First-principles data

formula & symmetry & system & experiment & method & volume per atom [Å³ per atom] \\
\hline
ZnSO4 & F-43m, no. 216 & at 3 GPa & ZnSO4 (Pnma) at ambient pressure: volume = 11.48 Å³/atom (diffraction) & PBE & 19.5 \\
Sc2InN3 & C2/m, no. 12 & +0.8% biaxial strain in the (001) plane & - & PET-MAD-S 1.6 (machine-learned potential) & 11.9 \\
YSc2AlN4 & Pmmm, no. 47 & - & - & PBEsol & 11.3 \\
BAs & P63/mmc, no. 194 & +0.5% biaxial strain in the (0001) plane & unstrained BAs (F-43m): volume = 13.63 Å³/atom (diffraction) & rev-vdW-DF2 & 18.4 \\
InSb3Te6 & R3m, no. 160 & - & - & LDA & 30.8 \\
β-NaHSO4 & - & - & - & MACE-MPA-0+D3(BJ) (machine-learned potential) & 11.9 \\
Co2Pd2Mn & R3m, no. 160 & -1.2% biaxial strain in the (0001) plane & - & PBEsol & 12.6 \\
ordered NiGe0.5Si0.5 & P21/m, no. 11 & -1.6% biaxial strain in the (100) plane & - & MACE-MPA-0 (machine-learned potential) & 12.7 \\